compound, symmetry, system, functional, remark, result, experiment
tetragonal ZnO, P4/mmm, (001) in-plane biaxial strain of -2.4%, r²SCAN, doubtful: the gap is so narrow that the bands may be crossed or inverted, theoretical minimum direct band gap 2.727 eV, unstrained ZnO (P63mc): band gap = 3.37 eV (300 K)
hexagonal SnMn3, P6_3/mmc, -, CHGNet 0.3.0 (machine-learned potential), -, V/N 15 Å³ per atom, volume = 15.77 Å³/atom (diffraction)